Simulation summary

CaLu2O4 (Fd-3m, No. 227) was studied in DFT-r2SCAN (remark: doubtful), where its hole effective mass m_h* harmonically averaged over directions equals 1.768 mₑ.
Within rev-vdW-DF2, titanium trisulfide (TiS3) (P21/m, No. 11) (+1.8% shear strain between [100] and [010]) (remark: doubtful: the gap is so narrow that the bands may be inverted) is found to have a hole effective mass m_h* harmonically averaged over directions of 0.599 mₑ. As measured, unstrained TiS3 (P21/m) has a hole mass of 0.37 m_e (along a, nano-ARPES).
Within SCAN, GaTaO4 (C2/m) is found to have a hole effective mass m_h* harmonically averaged over directions of 2.670 mₑ.
Ga2Al4P5As (Cm) (+2% biaxial strain in the (001) plane) was studied in DFT-PBEsol, where its hole effective mass m_h* harmonically averaged over directions equals 0.284 mₑ, its energy relative to the unstrained structure equals 7.455 meV/atom and its direction-averaged in-plane stress σ_ip (positive for tension) equals 2.859 GPa.
Within DFT (LDA), carbon diselenide (CSe2) (P42/mnm, No. 136) (remark: doubtful) is found to have a hole effective mass m_h* harmonically averaged over directions of 0.934 mₑ.
Pb2S3Sn2Te (Cm, No. 8) was studied in OFR2 (remark: doubtful: the gap is so narrow that the bands may be inverted), where its hole effective mass m_h* harmonically averaged over directions equals 0.118 mₑ.
Within DFT-r2SCAN, Al4CdSSb4 (R3m, No. 160) is found to have a hole effective mass m_h* harmonically averaged over directions of 0.230 mₑ.
Within DFT-r2SCAN, Al4As6In3Sb (Imm2, No. 44) (remark: doubtful) is found to have a hole effective mass m_h* harmonically averaged over directions of 0.438 mₑ.
Within DFT-r2SCAN, magnesium orthogermanate (Mg2GeO4) (I4/mmm, No. 139) is found to have a hole effective mass m_h* harmonically averaged over directions of 1.250 mₑ and a median optical transition energy E_med of 11.52 eV.
C14H4Se12 (P21, No. 4) was studied in r2SCAN+D3(BJ), where its hole effective mass m_h* harmonically averaged over directions equals 0.989 mₑ.
Al2MgO6Sn (P-3m1, No. 164) was studied in DFT-r2SCAN, where its hole effective mass m_h* harmonically averaged over directions equals 1.343 mₑ.
Within DFT-PBEsol, Al3P4S12ScSe4 (P1, No. 1) is found to have a hole effective mass m_h* harmonically averaged over directions of 1.573 mₑ and a median optical transition energy E_med of 5.263 eV.
Within DFT-PBEsol, Cu2MnS4Ti (Fmm2, No. 42) (on the lattice of Cu2MnZrS4) is found to have a hole effective mass m_h* harmonically averaged over directions of 0.925 mₑ, a Voigt–Reuss–Hill shear modulus of 20.37 GPa, a modulus of elasticity (Hill average) of 55.39 GPa, a maximum site-projected spin moment of 4.015 μ_B, a Poisson's ratio ν_H in the Hill approximation of 0.360 and a polycrystalline longitudinal sound velocity of 4.928 km s⁻¹.
Within TASK, Be3S3TeZn (Pm, No. 6) is found to have a hole effective mass m_h* harmonically averaged over directions of 0.362 mₑ and a median optical transition energy E_med of 7.811 eV.
C6F6 (P21/c, No. 14) was studied in r2SCAN+D4 (remark: doubtful), where its hole effective mass m_h* harmonically averaged over directions equals 3.891 mₑ.
Within rev-vdW-DF2, Ta2O5 (P-1) (on the lattice of V2O5) (remark: doubtful) is found to have a hole effective mass m_h* harmonically averaged over directions of 1.933 mₑ.
A 2D slab of MoS3TeW was studied in optB88-vdW, where its hole effective mass m_h* harmonically averaged over directions equals 3.230 mₑ.
Within DFT-HSE06, SrHOF (P63mc) (remark: doubtful: two programs disagree under PBEsol) is found to have a hole effective mass m_h* harmonically averaged over directions of 8.152 mₑ.
Within rev-vdW-DF2, AlBr6Sb (C2/m, No. 12) (remark: doubtful) is found to have a hole effective mass m_h* harmonically averaged over directions of 1.622 mₑ.
Within DFT-r2SCAN, Cd6O8Ti (Fm-3m, No. 225) is found to have a hole effective mass m_h* harmonically averaged over directions of 0.890 mₑ.
Within MS2, AgAlBr3H (P1, No. 1) is found to have a hole effective mass m_h* harmonically averaged over directions of 1.633 mₑ.
Within DFT-PBEsol, CaFeN2Sr (C2/m, No. 12) (-2.25% uniaxial strain along [100], other dimensions held) is found to have a hole effective mass m_h* harmonically averaged over directions of 0.870 mₑ, a maximum site-projected spin moment of 2.056 μ_B, an energy relative to the unstrained structure of 2.331 meV/atom and a tension-positive uniaxial stress of -1.839 GPa.
C16H24B2P2 (P-1, No. 2) was studied in HISS (remark: doubtful), where its hole effective mass m_h* harmonically averaged over directions equals 2.402 mₑ.
Within r2SCAN+D3(BJ), C8H18N2Te4 (C2/m, No. 12) (at 0.5 GPa) is found to have a hole effective mass m_h* harmonically averaged over directions of 2.147 mₑ.